Computed values

* NbSe2, sheet, +2.4% biaxial strain in its plane: DFT (PBE) (remark: without LO-TO splitting) highest zone-center phonon frequency 267 cm-1
* aluminium arsenide, under biaxial strain of -1% in the (001) plane: PBE+D3 (remark: without LO-TO splitting) highest zone-center phonon frequency 364 cm-1; vs lab value: unstrained AlAs (zinc blende, F-43m): highest zone-centre phonon = 363 cm⁻¹ (Raman)
* trigonal tellurium (space group P3₁21, trigonal): r²SCAN+D3(BJ) (remark: without LO-TO splitting) highest zone-center phonon frequency 138 cm-1; vs lab value: highest zone-centre phonon = 142 cm⁻¹ (Raman)
* In₂PAs (space group P-4m2, tetragonal), under an applied pressure of 2 GPa: PET-OMAD-S (machine-learned potential) (remark: without LO-TO splitting) highest zone-center phonon frequency 311 cm-1
* Pb₆S₅Se (space group P-3m1, trigonal): PET-OMat-S (machine-learned potential) (remark: without LO-TO splitting) highest zone-center phonon frequency 223 cm-1
* RuCu2Al6 (space group P-3m1): PET-OMat-S (machine-learned potential) (remark: without LO-TO splitting) highest zone-center phonon frequency 299 cm-1
* Pb₂HgS₃ (space group Immm, orthorhombic): PET-OMat-S (machine-learned potential) (remark: without LO-TO splitting) highest zone-center phonon frequency 214 cm-1
* HfSiC₂ (space group P6₃mc, hexagonal): DFT (PBE) (remark: without LO-TO splitting) highest zone-center phonon frequency 799 cm-1